Computed values

Calculations on Li₂HfMoO₆ (C2) (-1.6% biaxial strain in the (010) plane) with PBE yield a theoretical minimum vertical band gap of 2.666 eV.

Calculations on Sb₂RuAlO₆ (C2/m) (at 3 GPa) with PET-OMat-S (machine-learned potential) yield a volume per atom of 11.9 Å³ per atom.

With PBEsol, we obtain for orthorhombic MgGeN2 (Pna21) (-1.5% uniaxial strain along [001]) a cell parameter a of 5.511 Å, a lattice parameter b of 6.652 Å, a lattice constant c of 5.096 Å, a calculated density of 4.442 g/cm3, an average nearest-neighbor distance ⟨d_NN⟩ of 1.910 Å and a minimum distance from Ge to its nearest neighbors of 1.849 Å. Experimentally, MgGeN2 (Pna21) has a = 5.502, b = 6.625, c = 5.184 Å (293 K, powder XRD, on the paper's own axes). Experimentally, unstrained MgGeN2 (Pna21) has a density of 4.41 g/cm³ (X-ray density, X-ray powder diffraction).

With optB88-vdW, we obtain for monoclinic Cr₃Te₄ (spins alternating (010) planes) a DOS within ~0.4 eV of E_F of 0.530 states/eV per atom and a largest local spin magnetic moment μ_spin of 3.010 μ_B. When Cr3Te4 (monoclinic, C2/m) is measured, the ordered moment is 2.68 μB (single crystal, for Cr, 3 K, field-dependent magnetization M(H)).

Calculations on Sr₃HfNb₂O₉ (Cmmm) (at 2 GPa) with PET-MAD-S 1.6 (machine-learned potential) yield a volume per atom of 13.3 Å³ per atom.

With r²SCAN+rVV10, we obtain for MnPtAgAl (F4̄3m) (remark: doubtful: it includes the strain energy of another functional's geometry) a formation energy of -0.52 eV per atom.

Calculations on cubic cadmium(II) telluride with LDA yield a volume per atom of 32.9 Å³ per atom. Experiment gives it a volume of 34.01 Å³/atom (diffraction).

Calculations on zinc-blende ZnS (F-43m) with PBE yield a volume per atom of 20.2 Å³ per atom. Measurements on it find a volume of 19.84 Å³/atom (diffraction).

With GFN1-xTB (tight binding), we obtain for 15R-carborundum a m_e* of 0.55 m0. Measurements on SiC (R3m) find an electron mass of 1 m_e (15R).

With r²SCAN, we obtain for SiCO4 (P2) (+1.5% biaxial strain in the (001) plane) a theoretical minimum vertical band gap of 7.143 eV.

Calculations on ditantalum pentoxide (Pbam) with PBEsol (remark: doubtful: it includes the strain energy of another functional's geometry) yield a formation energy of -2.80 eV per atom. As measured, Ta2O5 (phase not stated) has a formation enthalpy of -488.8 kcal/mol (298 K, combustion calorimetry).

Calculations on SnSi3 (P-4m2) with MACE-MPA-0 (machine-learned potential) yield a c44 of 37.12 GPa.